First-principles data

Crystal, Space group, System, Functional, Remark, Result, expt.
MnCoNi2, "Pmmm, orthorhombic", -1% uniaxial strain along [100], SevenNet-l3i5 (machine-learned potential), -, mean atomic volume 11.3 A^3/atom, -
TiHf3C3N, "R3m, rhombohedral", -, SevenNet-0 (machine-learned potential), without LO-TO splitting, maximum zone-center phonon frequency (no LO-TO splitting) 672 1/cm, -
HfZr5N6, C2/m, -, DFT (PBEsol), -, min. Zr–1NN distance 2.270 Å; longest Zr bond length in the first coordination shell 2.299 Å, -
rock-salt InN, "Fm-3m, cubic", -, DFT (PBE), -, mean atomic volume 13.2 A^3/atom, InN (P63mc): volume = 15.39 Å³/atom (diffraction)
BaFe2ZrO6, P4/mmm, -, PW91, doubtful, net spin moment 0.53 Bohr magnetons per atom, -
chalcopyrite CuInS2, I-42d, -3% biaxial strain in the (100) plane, DFT (PBE), -, mean atomic volume 21.4 A^3/atom, unstrained CuInS2 (I-42d): volume = 21.22 Å³/atom (diffraction)
InAuSb2, P-4m2, on the lattice of InGaSb2, revPBE, -, mean density of states in a window of roughly ±0.2 eV centred on EF 0.535 states/eV per atom; avg. Fermi velocity vF 6.238 10⁵ m/s, -
GeSi2N4, "Pm, monoclinic", +0.8% uniaxial strain along [001], GFN1-xTB (tight binding), -, orientationally averaged effective hole mass (harmonic average) 2.018 m_0; strain-induced change in total energy 0.457 meV atom⁻¹; uniaxial normal stress (compression negative) 1.569 GPa, -
Mo3S4Se2, -, free-standing 2D crystal, DFT-LDA, -, frequency of the lowest Γ-point optical mode (negative values denote imaginary frequencies) 113.6 1/cm, -
MgSiO3, "C2/m, monoclinic", -3% biaxial strain in the (100) plane, DFT-LDA, without LO-TO splitting, maximum zone-center phonon frequency (no LO-TO splitting) 1083 1/cm, "unstrained MgSiO3 (R-3): highest zone-centre phonon = 802 cm⁻¹ (powder, 293 K, Raman spectroscopy)"
Sb3Se2, "P-42_1m, tetragonal", -, DFT (PBEsol), -, crystal density 6.055 g cm⁻³; average nearest-neighbor distance 2.636 Å; a-axis lattice constant 7.084 Å; cell length c 5.718 Å; average distance from the Sb site to its first coordination shell 3.099 Å, -
PdCuAl4, P4/mmm, -, DFT (PBE), doubtful, mean density of states in a window of roughly ±0.2 eV centred on EF 0.628 states/eV per atom, -
MnFePtPd, "Pmmm, orthorhombic", -, TPSS, not the ground state, calculated bandgap 0.00 eV, -
NbSiC2, "P3m1, trigonal", -2% biaxial strain in the (0001) plane, DFT (PBE), -, mean atomic volume 12.0 A^3/atom, -
CdHgSeTe, "Pmm2, orthorhombic", -, DFT (PBE), -, mean atomic volume 33.4 A^3/atom, -
CsCl-type MgPd, -, -, r2SCAN meta-GGA, -, crystal density 6.915 g cm⁻³; average nearest-neighbor distance 2.732 Å; a-axis lattice constant 3.155 Å; ⟨d⟩ from the Pd site to its 8 NNs 2.732 Å, a = 3.17 Å (B2)
SnSi2C3, "P6_3mc, hexagonal", -, DFT-LDA, -, orientationally averaged effective hole mass (harmonic average) 0.574 m_0, -
NiAs-type RhBi, "P6_3/mmc, hexagonal", -, DFT (PBE), -, mean density of states in a window of roughly ±0.2 eV centred on EF 0.656 states/eV per atom; avg. Fermi velocity vF 5.978 10⁵ m/s, -
Pt6GeSi2, "P-62m, hexagonal", -, PET-OMat-S (machine-learned potential), -, frequency of the lowest Γ-point optical mode (negative values denote imaginary frequencies) -72.27 1/cm, -
HfTiO4, "P-42_1m, tetragonal", -1.2% biaxial strain in the (001) plane, DFT (PBEsol), -, mean atomic volume 11.2 A^3/atom, -
MnFeNi6, "P4/mmm, tetragonal", +2% uniaxial strain along [001], SevenNet-0 (machine-learned potential), -, mean atomic volume 11.2 A^3/atom, -
Bi2Te2Se, -, "free-standing 2D crystal, -0.8% biaxial strain in its plane", PBE0@PBE, "doubtful: the k-points may have missed a band edge, or a crossing of bands", ionization potential (IP) 5.89 eV, -
Zr2Si3C2Ge3, R3m, -, DFT (PBE), -, mean atomic volume 17.9 A^3/atom, -
InGa3As3P, Amm2, -, DFT (PBEsol), -, crystal density 5.153 g cm⁻³; average nearest-neighbor distance 2.453 Å; a-axis lattice constant 4.040 Å; unit-cell parameter b 8.085 Å; cell length c 11.44 Å; ⟨d⟩ from the P site to its 4 NNs 2.435 Å, -
PbSnPSb, "R3m, rhombohedral", -, revPBE+D3(BJ), -, mean atomic volume 35.6 A^3/atom, -
Cr4GaInC2, P-6m2, on the lattice of Cr4GaAlC2, r2SCAN meta-GGA, -, mean density of states in a window of roughly ±0.2 eV centred on EF 0.673 states/eV per atom, -
α-ZrNI, Pmmn, -, PBE+D3(BJ), doubtful, average high-frequency dielectric constant 6.699; orientationally averaged refractive index in the long-wavelength limit 2.588, -
Y3In2AlN6, "P4mm, tetragonal", -, r2SCAN meta-GGA, -, mean atomic volume 13.2 A^3/atom, -
InGaAlP3, "P3m1, trigonal", on the lattice of InGaAlAs3, B3LYP, -, calculated lowest direct band-gap energy E_dir 1.750 eV, -
MgTl2FeF6, "Cmmm, orthorhombic", -, PBE+U, -, a-axis lattice constant 5.874 Å; unit-cell parameter b 5.956 Å; cell length c 8.459 Å, -
Au2PbP2, Cmcm, +0.75% biaxial strain in the (001) plane, vdW-DF-cx, -, mean atomic volume 21.3 A^3/atom, unstrained Au2PbP2 (Cmcm): volume = 20.64 Å³/atom (diffraction)
BaSrZrSnO6, "F-43m, cubic", -, DFT (PBEsol), -, calculated lowest direct band-gap energy E_dir 4.319 eV, -